Computed values

* Sr3MgO (Pm-3m): PET-OMAD-S (machine-learned potential) (remark: without LO-TO splitting) highest zone-center phonon frequency 202 cm⁻¹
* Sn2SiGe3 (Cm): PET-OMAD-S (machine-learned potential) formation energy 0.05 eV per atom
* Sr4Cd3AgIn4 (No. 6): SevenNet-0 (machine-learned potential) formation energy -0.44 eV per atom
* CoNiCuAl2 (No. 156): r2SCAN meta-GGA lattice constant a 3.926 Å, lattice constant c 4.852 Å, density 6.028 g/cm³, mean distance to the nearest neighbour 2.378 Å, shortest distance from Ni to its first shell of neighbours 2.321 Å, longest distance from Ni to its first shell of neighbours 2.621 Å
* NaCa2SbO (P4/mmm): DFT (PBEsol) (remark: doubtful) static dielectric constant 23.7
* Cd4S3Te (No. 31): r2SCAN meta-GGA formation energy -0.75 eV per atom
* MgZn3Se3Te (No. 156): MN15-L hole mass (harmonic mean over directions) 0.338 m_e
* Sn2PbSi (I-42d), +2% uniaxial strain along [110]: optB88-vdW volume 34.4 Å³ per atom
* AlBNP (Pmm2), -3% biaxial strain in the (010) plane, other dimensions held: HSE06 hybrid DFT density of states within about 0.2 eV of the Fermi level 0.129 states/eV per atom, energy relative to the unstrained cell 24.74 meV/atom, mean in-plane stress, positive in tension -12.38 GPa
* AgCuHgGeS4 (No. 82): B3PW91 calculated band gap 1.38 eV
* TaAl2 (No. 63): LAK density of states within about 0.2 eV of the Fermi level 0.285 states/eV per atom
* MgLi2SnTe4 (I-4): DFT (PBEsol) elastic constant C13 22.26 GPa, elastic constant C33 34.01 GPa, elastic constant C44 12.98 GPa, Poisson's ratio (Hill average) 0.342, longitudinal speed of sound in a polycrystal 2.921 km/s, transverse speed of sound in a polycrystal 1.432 km/s
* In3N2P (No. 119): N12 formation energy 0.19 eV per atom
* Zn4Si3GeN8 (P1), at 6 GPa: r2SCAN meta-GGA longest distance from Si to its first shell of neighbours 1.746 Å, change in volume -2.699 %
* SrCa2S3 (No. 164): M11 calculated band gap 7.83 eV
* SrRu2As2 (No. 139): HSE06 hybrid DFT density of states within about 0.2 eV of the Fermi level 0.237 states/eV per atom
* La4Se3O4 (No. 38), -0.8% biaxial strain in the (010) plane: r2SCAN meta-GGA lattice constant a 8.484 Å, lattice constant b 4.132 Å, lattice constant c 13.15 Å, density 6.173 g/cm³, mean distance to the nearest neighbour 2.467 Å, shortest distance from O to its first shell of neighbours 2.359 Å [measured: La4Se3O4 (Amm2): a = 8.579, b = 4.094, c = 13.165 Å (298 K, diffraction, on the paper's own axes); unstrained La4Se3O4 (Amm2): density = 6.19 g/cm³ (single crystal, directly measured density)]
* In2PAs (No. 12): HSE06 hybrid DFT calculated band gap 0.00 eV
* CsKS (No. 129): DFT (PBEsol) elastic Debye temperature 157.8 K
* BaCu4As2 (No. 65), +2.4% biaxial strain in the (100) plane: r2SCAN+SOC density of states within about 0.2 eV of the Fermi level 0.351 states/eV per atom
* VAu2 (No. 139): PET-OMat-S (machine-learned potential) (remark: not the ground state) shear modulus (Hill average) 38.53 GPa, Young's modulus (Hill average) 104.9 GPa, elastic constant C11 141.6 GPa, elastic constant C12 134.2 GPa, elastic constant C13 95.01 GPa, elastic constant C33 209.7 GPa
* MoW2N3 (No. 155): r2SCAN-L density of states within about 0.2 eV of the Fermi level 0.535 states/eV per atom
* 2H delafossite AgAlO2, +2.25% uniaxial strain along [1-100]: DFT (PBEsol) energy relative to the unstrained cell 4.276 meV/atom, uniaxial stress, positive in tension 5.737 GPa
* K2CdSiSe4 (No. 82): DFT (PBEsol) (remark: without LO-TO splitting) highest zone-center phonon frequency 407 cm⁻¹
* BaTiV2O8 (No. 164): PET-OMAD-S (machine-learned potential) volume 15.4 Å³ per atom
* SrCaAu2Ga2 (No. 164), +1.5% uniaxial strain along [1-100]: DFT (PBEsol) (remark: without LO-TO splitting) highest zone-center phonon frequency 210 cm⁻¹
* FeNi7 (No. 225): r2SCAN meta-GGA volume 10.7 Å³ per atom
* BaHfSiO5 (No. 15): DFT (PBEsol) mean distance from Hf to its 6 nearest neighbours 2.089 Å
* Ta2MoGa (P4/mmm): r2SCAN meta-GGA calculated band gap 0.00 eV
* Rb2TiCl2I4 (No. 12): DFT (PBEsol) volume 34.8 Å³ per atom
* BaRh2Ge2 (No. 139), on the lattice of BaAg2Ge2: DFT (PBEsol) mean distance to the nearest neighbour 2.704 Å, mean distance from the Rh site to its 4 nearest neighbours 2.505 Å
* TlScCl2F4 (No. 12): CAM-B3LYP calculated band gap 6.38 eV